Computed values

Calculations on I substituting for Se (site 1 of 2) in Pb4SSe3 [Cmmm] (sublattice concentration 1/12) with HSE06 (remark: doubtful: the k-mesh, or the interpolation on it, may be too coarse) yield a calculated widest DOS gap near the Fermi level EF of 0.816 eV. With HSE06, we obtain for S substituting for O (2-fold site) in Ba3As2O8 [R-3m] (1 in 16) a calculated widest DOS gap near the Fermi level EF of 5.167 eV and a calculated HOMO-LUMO gap of 5.167 eV. Calculations on CdZn3S3Se [P3m1] with N12-SX yield a calculated widest DOS gap near the Fermi level EF of 2.613 eV and a calculated HOMO-LUMO gap of 2.613 eV. Calculations on Ba substituting for Cs in Cs2AgF5 [P4/mmm] (12.5% Ba doping) with r2SCAN0 (remark: doubtful: a hybrid seldom loses a moment, so this one has probably kept a false state from its start) yield a calculated widest DOS gap near the Fermi level EF of 3.397 eV, a calculated HOMO-LUMO gap of 0.000 eV, a total magnetic moment per cell of 0.000 μ_B and a maximum local spin moment of 0.000 μ_B. With r2SCAN+D4, we obtain for N substituting for O (2-fold site) in BaO8Cl2 [Fddd] (sublattice concentration 1/32) a calculated widest DOS gap near the Fermi level EF of 4.459 eV and a calculated HOMO-LUMO gap of 1.403 eV. With HSE06, we obtain for C substituting for O (next to 2 Ga and 1 Ta) in wolframite-type GaTaO4 (6.25% C doping) a calculated widest DOS gap near the Fermi level EF of 3.236 eV and a calculated HOMO-LUMO gap of 3.236 eV. Experiment gives undoped GaTaO4 (P2/c) a band gap of 4.61 eV (powder, diffuse reflectance). Calculations on BaTiAs2O8 [C2/m] with HSE06 yield a calculated widest DOS gap near the Fermi level EF of 4.440 eV and a calculated HOMO-LUMO gap of 4.440 eV. Calculations on NdSeF [P4/nmm] with PBEsol+SOC yield a calculated widest DOS gap near the Fermi level EF of 0.200 eV and a calculated HOMO-LUMO gap of 0.200 eV. With HSE06, we obtain for In substituting for Al in Sc2GaAlN4 [I-4] (1 in 4) a calculated widest DOS gap near the Fermi level EF of 3.966 eV and a calculated HOMO-LUMO gap of 3.966 eV. With HSE06, we obtain for a neutral native O interstitial in BaMnPtO6 [P312] (supercell of 27 atoms) a calculated widest DOS gap near the Fermi level EF of 1.491 eV, a calculated HOMO-LUMO gap of 0.953 eV, a total magnetic moment per cell of 5 μ_B and a maximum local spin moment of 2.851 μ_B. Calculations on Cs substituting for Ba (14-fold site) in Ba5P4 [Cmce] (1 in 20) with r2SCAN+D4 yield a calculated widest DOS gap near the Fermi level EF of 1.183 eV and a calculated HOMO-LUMO gap of 0.000 eV. With GAM, we obtain for a sheet of Sn2PtS6 a calculated widest DOS gap near the Fermi level EF of 1.689 eV and a calculated HOMO-LUMO gap of 1.689 eV. Calculations on Rb substituting for K in rhombohedral perovskite KNbO3 (sublattice concentration 1/7) with DD-r2SCANH yield a calculated widest DOS gap near the Fermi level EF of 4.409 eV and a calculated HOMO-LUMO gap of 4.409 eV. With RS-DDH, we obtain for YSc3In2N6 [P2/m] a calculated widest DOS gap near the Fermi level EF of 1.596 eV and a calculated HOMO-LUMO gap of 1.596 eV. Calculations on Pt substituting for Cu in Cu2O [Pn-3m] (1 in 16) with HSE06 yield a calculated widest DOS gap near the Fermi level EF of 1.181 eV and a calculated HOMO-LUMO gap of 0.000 eV. When undoped Cu2O (Pn-3m) is measured, the band gap is 2.0 eV (bulk). Calculations on SrCaSSe [R3m] with B3PW91 yield a calculated widest DOS gap near the Fermi level EF of 3.521 eV and a calculated HOMO-LUMO gap of 3.521 eV. With HSE06, we obtain for SnGeSi10 [Pmm2] a calculated widest DOS gap near the Fermi level EF of 0.836 eV and a calculated HOMO-LUMO gap of 0.836 eV. Calculations on Sc4InAlN6 [Pmm2] with CAM-B3LYP yield a calculated widest DOS gap near the Fermi level EF of 4.512 eV and a calculated HOMO-LUMO gap of 4.512 eV. Calculations on glaserite-type Rb3NaRu2O8 with HSE06 (remark: doubtful) yield a calculated widest DOS gap near the Fermi level EF of 2.442 eV. Calculations on a neutral Ba monovacancy (12-fold site) in Ba2CuTeO6 [C2/m] (supercell of 40 atoms) with PBE0-1/3 (remark: doubtful) yield a calculated widest DOS gap near the Fermi level EF of 2.571 eV. With PBEsol, we obtain for Sr3AsSb [Pmmn] a calculated widest DOS gap near the Fermi level EF of 0.810 eV and a calculated HOMO-LUMO gap of 0.810 eV. Calculations on Ta substituting for Hf in MnHfF6 [Fm-3m] (1 in 4) with HSE06 yield a calculated widest DOS gap near the Fermi level EF of 3.206 eV, a calculated HOMO-LUMO gap of 1.970 eV, a total magnetic moment per cell of 21 μ_B and a maximum local spin moment of 4.665 μ_B. Calculations on LiLaC2N4 [P21/m] with r²SCAN yield a calculated widest DOS gap near the Fermi level EF of 3.505 eV and a calculated HOMO-LUMO gap of 3.505 eV. Calculations on Hf substituting for In (site 2 of 2) in In2Ga5P7 [Cm] (sublattice concentration 1/4) with HISS yield a calculated widest DOS gap near the Fermi level EF of 1.808 eV and a calculated HOMO-LUMO gap of 0.000 eV. With PBEsol, we obtain for a neutral S monovacancy (next to 4 Mg) in MgCdS2 [R3m] (supercell of 32 atoms) a calculated widest DOS gap near the Fermi level EF of 0.947 eV and a calculated HOMO-LUMO gap of 0.947 eV. Calculations on Rh substituting for Zr in zircon (ZrSiO4) (sublattice concentration 1/6) with HSE06 yield a calculated widest DOS gap near the Fermi level EF of 2.132 eV, a calculated HOMO-LUMO gap of 1.462 eV, a total magnetic moment per cell of 3 μ_B and a maximum local spin moment of 1.735 μ_B. Experiment gives undoped ZrSiO4 (body-centred tetragonal, I41/amd) a band gap of 6.5 eV (approximate experimental value). With HSE06, we obtain for a neutral Te monovacancy (site 4 of 6) in Mg2Cd5HgTe8 [Cm] (supercell of 32 atoms) a calculated widest DOS gap near the Fermi level EF of 1.355 eV and a calculated HOMO-LUMO gap of 1.355 eV. Calculations on Cd substituting for In (site 2 of 3) in In2PAs [I212121] (sublattice concentration 1/16) with HSE06 yield a calculated widest DOS gap near the Fermi level EF of 0.804 eV and a calculated HOMO-LUMO gap of 0.000 eV. With HSE06, we obtain for Na substituting for Pb (site 4 of 4) in Pb4Sn3Se2Te5 [Cm] (sublattice concentration 1/12) a calculated widest DOS gap near the Fermi level EF of 0.605 eV and a calculated HOMO-LUMO gap of 0.000 eV. With HSE06, we obtain for Se substituting for C (site 4 of 4) in 8H-SiC [P63mc] (3.12% Se doping) a calculated widest DOS gap near the Fermi level EF of 0.582 eV and a calculated HOMO-LUMO gap of 0.582 eV. Experimentally, undoped SiC (8H, P63mc) has a band gap of 2.86 eV (indirect, exciton gap). With LDA, we obtain for a neutral Ga monovacancy (site 2 of 5) in Ga5AlP5Sb [Pmm2] (supercell of 24 atoms) (remark: doubtful) a calculated widest DOS gap near the Fermi level EF of 0.639 eV. Calculations on Ru substituting for Hf in cotunnite HfO2 (sublattice concentration 1/8) with HSE06 yield a calculated widest DOS gap near the Fermi level EF of 2.225 eV, a calculated HOMO-LUMO gap of 2.225 eV and a total magnetic moment per cell of 2 μ_B. In experiments on undoped HfO2 (monoclinic, P21/c), the band gap is 6.0 eV (approximate).